First-principles data

We ran DFT (r2SCAN) on Ga6As2PSb3 [P31m] (lattice fixed to that of Al6As2PSb3) and found that its calculated band gap is 0.00 eV. Experimentally, FeSi (P213) has a bulk modulus of 173 GPa (B20, ultrasonic spectroscopy). When epsilon-FeSi [P213] is calculated with DFT (PBE), the bulk elastic modulus is 220 GPa. We ran DFT (LDA) on WSnSe4 [P-6m2] and found that its N(E) within ~0.2 eV of E_F is 0.345 states/eV per atom, its G_Hill is 22.21 GPa, its Young's modulus (Voigt–Reuss–Hill average) is 59.00 GPa, its elastic stiffness constant C11 is 130.6 GPa, its elastic stiffness constant C12 is 36.53 GPa and its elastic stiffness constant C13 is 39.54 GPa. We ran DFT (r2SCAN) on Sn3SiO8 [C2/m] and found that its volume is 10.9 A^3/atom. When KNaHI [P4mm] is calculated with WC, the CBM effective mass is 0.38 mₑ. When Fe9PtSn2 [Cmmm] is calculated with DFT (PBEsol), the formation energy is 0.02 eV/atom. We ran DFT (PBEsol) on Rb2TeCl3Br3 [R3m] (remark: doubtful) and found that its CBM effective mass is 0.45 mₑ. When NbWMoC3 [P-6m2] (P-6m2 ordering, 14% unlike pairs) is calculated with DFT (LDA), the calculated band gap is 0.00 eV. Measurements on PdTe2 (P-3m1) at ambient pressure find a volume of 23.90 Å³/atom (113 K, diffraction). When PdTe2 [P-3m1] (under an applied pressure of 3 GPa) is calculated with DFT (PBEsol), the volume is 22.8 A^3/atom. We ran hybrid DFT (HSE06) on ScTaO4 [P2_1] and found that its calculated band gap is 4.72 eV. We ran DFT (LDA) on SrNbAsS6 [P312] and found that its ρ is 3.622 g/cc, its mean NN distance is 2.437 Å, its lattice parameter a is 6.287 Å, its c-axis length is 5.999 Å and its average of the 6 shortest interatomic distances from the As site is 2.368 Å. We ran DFT (PBE) on Mg2ZnO3 [P-3m1] (-3% strain applied along the [0001] axis) and found that its volume is 9.6 A^3/atom. When In2GaN3 [Cmc2_1] is calculated with DFT (PBEsol), the ρ is 6.767 g/cc, the mean NN distance is 2.018 Å, the lattice parameter a is 10.27 Å, the unit-cell parameter b is 5.922 Å, the c-axis length is 5.511 Å and the average of the 4 shortest interatomic distances from the Ga site is 1.953 Å. We ran DFT (PBE) on Ba2InTaO6 [P4/mmm] ((110) in-plane biaxial strain of -1.5%, no out-of-plane cell relaxation) (remark: doubtful) and found that its CBM effective mass is 0.44 mₑ. We ran DFT (PBE) on Fe2MnNi [P2/m] (remark: not the ground state) and found that its total magnetic moment per atom is 1.14 μB/atom. When Ta2W4CN5 [P3m1] is calculated with r2SCAN+rVV10, the N(E) within ~0.4 eV of E_F is 0.346 states/eV per atom. We ran PET-OMAD-S (machine-learned potential) on P3Sb [Pm] and found that its volume is 20.2 A^3/atom. When Zn4SeTe3 [P-4m2] is calculated with MACE-MPA-0 (machine-learned potential), the formation energy is -0.54 eV/atom. Experimentally, SrRuO3 (Pnma) has a saturation moment per atom of 0.32 μB. When tetragonal perovskite SrRuO3 [I4/mcm] is calculated with PW91, the total magnetic moment per atom is 0.39 μB/atom. When CuGaO2 [R3m] is calculated with DFT (PBEsol), the N(E) within ~0.2 eV of E_F is 0.356 states/eV per atom. We ran revPBE on Cd2BiAsSe6 [P31m] (lattice fixed to that of Cd2BiAsTe6) and found that its N(E) within ~0.2 eV of E_F is 1.027 states/eV per atom. When PdCoSi4 [R-3m] (at 1.5 GPa) is calculated with DFT (LDA), the N(E) within ~0.2 eV of E_F is 0.178 states/eV per atom. We ran rev-vdW-DF2 on SrPbF4 [P4/nmm] and found that its calculated lowest direct band-gap energy E_dir is 4.239 eV. We ran DFT (LDA) on NaBr2F [P4/mmm] (remark: doubtful: the gap is so narrow that the bands may be crossed or inverted) and found that its calculated lowest direct band-gap energy E_dir is 0.357 eV.